Within GGA-PBEsol, Mg8SeSTe6 (space group Pm) is found to have a longitudinal speed of sound in a polycrystal of 3.934 km/s, a transverse speed of sound in a polycrystal of 1.832 km/s and an elastic Debye temperature of 195.9 K.
Within r²SCAN, SrPbHf2O6 (space group Imm2, no. 44) (+2% uniaxial strain along [001]) is found to have an energy relative to the unstrained cell of 3.841 meV/atom and a uniaxial stress, positive in tension of 4.409 GPa.
Al2GeS (space group I-42d, no. 122) (-0.5% biaxial strain in the (110) plane) was studied in HSE, where its computed band gap equals 1.7 eV.
chalcopyrite CuInS2 (space group I-42d, no. 122) was studied in AM05 (remark: doubtful: it includes the strain energy of another functional's geometry), where its energy of formation equals -0.5 eV per atom. As measured, it has a formation enthalpy of -222 kJ/mol (give or take 0.034, from 902 to 1,110 K, by Knudsen-cell mass spectrometry).
Within r²SCAN, Sc4AsSe3 (space group Cmmm, no. 65) is found to have an energy of formation of -1.8 eV per atom.
CdBeSSe (space group Pmn21, no. 31) (+2.4% biaxial strain in the (001) plane) was studied in r²SCAN+D4, where its mean electronic relative permittivity equals 5.626 and its long-wavelength refractive index (mean over directions) equals 2.372.
Within PET-MAD-S 1.6 (machine-learned potential), Hf6PtAl2 (space group P-62m, no. 189) (at 4 GPa) (remark: without LO-TO splitting) is found to have a top optical phonon of 325 cm⁻¹.
Within GGA-PBEsol, Ti3InN2 (space group P63/mmc, no. 194) is found to have a density of states within about 0.4 eV of the Fermi level of 0.512 states/eV per atom, a shear modulus (Hill average) of 120.3 GPa, a Young's modulus (Hill average) of 295.2 GPa, an elastic constant C11 of 348.2 GPa, an elastic constant C12 of 81.77 GPa and an elastic constant C13 of 113.2 GPa.
Within WC, Pt2PdGa (space group P4/mmm) is found to have an energy of formation of -0.4 eV per atom.
Within LAK, ScAuO2 (space group P63/mmc) (+1% biaxial strain in the (0001) plane, other dimensions held) is found to have a mean electron mass of 0.65 electron masses.
Within PET-OMAD-S (machine-learned potential), Mg3Hf2TiIr3Ga3 (space group Imm2, no. 44) (+2.4% biaxial strain in the (001) plane) is found to have an energy relative to the unstrained cell of 4.066 meV/atom and a mean in-plane stress, positive in tension of 1.898 GPa.
Within GGA-PBEsol, K2HgTe2 (space group I4/mmm, no. 139) is found to have an extinction coefficient at 193 nm of 1.431 and a long-wavelength refractive index (mean over directions) of 2.030.
Within HSE, Cr4Ru (space group I4/m, no. 87) (+1% biaxial strain in the (001) plane) is found to have a computed band gap of 0.0 eV.
Co3AsTe4 (space group I-42m, no. 121) was studied in rev-vdW-DF2+SOC, where its density of states within about 0.2 eV of the Fermi level equals 1.325 states/eV per atom, its largest spin moment on one atom equals 1.272 μB and its largest orbital moment on one atom, in size equals 0.163 μB.
Cu4SiGeSe6 (space group Cm, no. 8) was studied in r²SCAN, where its density equals 5.418 g/cm³, its mean distance to the nearest neighbour equals 2.347 Å, its lattice constant a equals 6.792 Å, its lattice constant b equals 11.64 Å, its lattice constant c equals 6.792 Å and its β of the conventional cell equals 108.8 °.
Within GGA-PBEsol, K3HCl2 (space group P-3m1, no. 164) is found to have a shear modulus (Hill average) of 9.32 GPa, a Young's modulus (Hill average) of 23.46 GPa, an elastic constant C11 of 26.73 GPa, an elastic constant C12 of 10.13 GPa and an elastic constant C13 of 11.47 GPa.
Within HSE, Ni2B (space group I4/mcm, no. 140) is found to have a volume of 9 Å³ per atom. In the lab, it shows a volume of 8.82 Å³/atom (diffraction).
KCaAs (space group P4/nmm, no. 129) was studied in r²SCAN, where its lattice constant a equals 5.110 Å, its lattice constant c equals 7.679 Å, its density equals 2.552 g/cm³ and its mean distance to the nearest neighbour equals 3.072 Å.
Within r²SCAN, YInN2 (space group Pmn21, no. 31) is found to have a mean electron mass of 0.27 electron masses.
Mg7CdO8 (space group Cmmm, no. 65) (on the lattice of Mg7ZnO8) was studied in WC, where its computed smallest direct gap equals 3.817 eV.
Within PET-OMat-S (machine-learned potential), AuGeAs2 (space group C2/m) is found to have a lowest optical phonon at the zone centre (negative if imaginary) of 23.58 cm⁻¹.
Within PET-OMAD-S (machine-learned potential), alpha-NaFeO2-type SrHfN2 (remark: without LO-TO splitting) is found to have a top optical phonon of 605 cm⁻¹.
Within PET-OMat-S (machine-learned potential), CsRbH2Cl4 (space group I422, no. 97) is found to have an energy of formation of -1.4 eV per atom.
WTeCl4 (space group P-1, no. 2) was studied in HSE06+D3(BJ), where its computed band gap equals 1.4 eV.
Within HSE, ZnO (space group I4cm, no. 108) (-1.5% biaxial strain in the (110) plane) is found to have a computed band gap of 2.7 eV. In experiments on unstrained ZnO (phase not stated), the band gap is 3.37 eV (intrinsic ZnO).
Within GGA-PBEsol, Pb2HgSnSe4 (space group P2/m, no. 10) is found to have a volume of 26 Å³ per atom.
Within HISS, MoPt2 (space group Immm) (-0.8% biaxial strain in the (100) plane) is found to have a lowest optical phonon at the zone centre (negative if imaginary) of 119.7 cm⁻¹.
Within HSE, NiAs-type AlAs (space group P63/mmc, no. 194) (-2.4% biaxial strain in the (0001) plane) is found to have a lowest optical phonon at the zone centre (negative if imaginary) of 162.8 cm⁻¹.
CaLa2Ga3 (space group P4/mmm, no. 123) was studied in HSE (remark: without LO-TO splitting), where its top optical phonon equals 179 cm⁻¹.
Within GGA-PBEsol, rutile VO2 (space group P42/mnm) (at 2.5 GPa) (remark: without LO-TO splitting) is found to have a top optical phonon of 710 cm⁻¹. Measurements on VO2 (low-temperature phase, P21/c) at ambient pressure find a highest zone-centre phonon of 710 cm⁻¹ (infrared-active, E perpendicular to a_m, infrared spectroscopy).
Within GGA-PBEsol, SrMgCdH6 (space group P312, no. 149) is found to have a volume of 13 Å³ per atom.
Within r²SCAN, Ti4AlAsN2 (space group P-6m2, no. 187) is found to have a resistivity from phonons at 300 K (in the basal plane) of 35.83 μΩ cm, a resistivity from phonons at 300 K (along c) of 45.75 μΩ cm, an electron-phonon coupling constant λ of 0.362 and an electrons' mean free path at 300 K of 6.442 nm.